MACE-MPA-0 (machine-learned potential) predicts that HgZnSeTe in R3m has an elastic constant C44 of 14.73 GPa, a Poisson's ratio (Hill average) of 0.323, a longitudinal speed of sound in a polycrystal of 3.120 km/s, a transverse speed of sound in a polycrystal of 1.595 km/s and an elastic Debye temperature of 170.7 K.
optB88-vdW gives HfN in Fm-3m, no. 225 (on the lattice of InN) an elastic constant C44 of 95.76 GPa, a Poisson's ratio (Hill average) of 0.229, a longitudinal speed of sound in a polycrystal of 5.040 km/s, a transverse speed of sound in a polycrystal of 2.988 km/s and an elastic Debye temperature of 419.0 K. Measurements on unstrained HfN (Fm-3m) find a Poisson's ratio of 0.28 (sound velocity). Measurements on unstrained HfN (NaCl type, Fm-3m) find a Debye temperature of 291 K (298 K, diffraction, X-ray Debye-Waller factors). Measurements on unstrained HfN (rock salt, Fm-3m) find a C44 of 150 GPa.
MACE-MPA-0 (machine-learned potential) gives Sc2PbB2O7 in R32, no. 155 an elastic constant C44 of 8.87 GPa, a Poisson's ratio (Hill average) of 0.390, a longitudinal speed of sound in a polycrystal of 5.203 km/s, a transverse speed of sound in a polycrystal of 2.214 km/s and an elastic Debye temperature of 288.7 K.
SevenNet-0 (machine-learned potential) predicts that ordered Hf0.25Zr0.75O2 in R-3m, no. 166 has an elastic constant C44 of 134.0 GPa, a Poisson's ratio (Hill average) of 0.316, a longitudinal speed of sound in a polycrystal of 7.074 km/s, a transverse speed of sound in a polycrystal of 3.671 km/s and an elastic Debye temperature of 545.8 K.